First-principles data

When copper thiophosphate [P-43m] is calculated with PET-OMAD-S (machine-learned potential), the volume is 17 Å³ per atom. Experimentally, Cu3PS4 (Pmn21) has a volume of 17.52 Å³/atom (diffraction).
When Al4 N1 P3 [Amm2] ((001)-plane biaxial strain: -0.75%) is calculated with GGA-PBEsol, the theoretical band gap is 0.0 eV.